Task: estimate the SevenNet-0 (machine-learned potential) result for Al<sub>2</sub>CuSc<sub>3</sub> (space group #123).
Answer: volume 18.7 Å³ per atom

Q: What does PET-MAD-S 1.6 (machine-learned potential) give for PtCaSiGe<sub>2</sub> (space group #107)?
A: The volume is 19.0 Å³ per atom.

Q: What does SevenNet-0 (machine-learned potential) give for Ni<sub>2</sub>CoMoSi<sub>5</sub> (space group #44)?
A: The volume is 13.4 Å³ per atom.

Q: What does CHGNet 0.3.0 (machine-learned potential) give for anatase (titanium(IV) oxide)?
A: The volume is 11.7 Å³ per atom.
When TiO2 (I41/amd) is measured, the volume is 11.35 Å³/atom (298 K, diffraction).

Q: What does DFT (PBEsol) give for Zn<sub>2</sub>AuTa (space group #65)?
A: The volume is 15.4 Å³ per atom.

Task: estimate the r2SCAN+D3(BJ) result for In3GaTe2Se2 (space group Cm).
Answer: volume 31.3 Å³ per atom

Q: What does PET-OMAD-S (machine-learned potential) give for Zn<sub>4</sub>La<sub>2</sub>Ge<sub>2</sub>CN (space group #12)?
A: The volume is 16.8 Å³ per atom.

Q: What does r2SCAN meta-GGA give for BiSc<sub>3</sub>SbTe (space group #5)?
A: The volume is 26.1 Å³ per atom.

Task: estimate the DFT (PBEsol) result for FeMoV<sub>2</sub> (space group #225).
Answer: volume 12.6 Å³ per atom

Task: estimate the DFT (PBEsol) result for NiInF<sub>6</sub> (space group #148) (remark: doubtful).
Answer: volume 12.6 Å³ per atom

Q: What does PET-OMAD-S (machine-learned potential) give for AgLa<sub>6</sub>Mg<sub>5</sub> (space group #65) (remark: doubtful: it relaxed to a cell whose proportions differ from the given one's by over 8%)?
A: The volume is 29.2 Å³ per atom.

Q: What does DFT (PBEsol) give for Fe9Al2In10 (space group C2)?
A: The volume is 16.3 Å³ per atom.

Task: estimate the DFT (PBEsol) result for BiCdSr<sub>2</sub>Sb (space group #36).
Answer: volume 33.2 Å³ per atom

Task: estimate the MACE-MPA-0 (machine-learned potential) result for NiTaSi (space group #62).
Answer: volume 13.4 Å³ per atom

Q: What does r2SCAN meta-GGA give for SnNi<sub>3</sub>Se<sub>4</sub> (space group #38)?
A: The volume is 20.9 Å³ per atom.

Q: What does PET-MAD-S 1.6 (machine-learned potential) give for Sc<sub>4</sub>C<sub>2</sub>SbTe (space group #187)?
A: The volume is 18.1 Å³ per atom.

Task: estimate the PET-OMat-S (machine-learned potential) result for Pd<sub>5</sub>CoFe<sub>6</sub> (space group #71).
Answer: volume 13.4 Å³ per atom

Task: estimate the r2SCAN meta-GGA result for SnTiSr<sub>2</sub>O<sub>6</sub> (space group #225).
Answer: volume 12.7 Å³ per atom

Q: What does HSE06 hybrid DFT give for SbTeS (space group #2) (remark: doubtful: the cell's symmetry or starting geometry may have kept it from a lower structure)?
A: The volume is 30.0 Å³ per atom.

Q: What does rVV10 give for Pt<sub>2</sub>ZrSe<sub>3</sub>Te<sub>3</sub> (space group #8)?
A: The volume is 25.5 Å³ per atom.

Q: What does DFT (PBEsol) give for SbP<sub>5</sub> (space group #11)?
A: The volume is 20.2 Å³ per atom.

Task: estimate the DFT (PBEsol) result for ordered YNi<sub>4</sub>Si<sub>0.5</sub>Ge<sub>0.5</sub> (space group #71).
Answer: volume 13.3 Å³ per atom

Q: What does SevenNet-l3i5 (machine-learned potential) give for Ni<sub>4</sub>Co<sub>3</sub>Fe<sub>2</sub> (space group #12) (remark: doubtful: it relaxed to a cell whose proportions differ from the given one's by over 8%)?
A: The volume is 10.8 Å³ per atom.

Task: estimate the HSE06 hybrid DFT result for ordered Cs<sub>2</sub>Ba<sub>0.5</sub>Ca<sub>0.5</sub>Cl<sub>2</sub>I<sub>0.5</sub>Br<sub>1.5</sub> (space group #38).
Answer: volume 43.3 Å³ per atom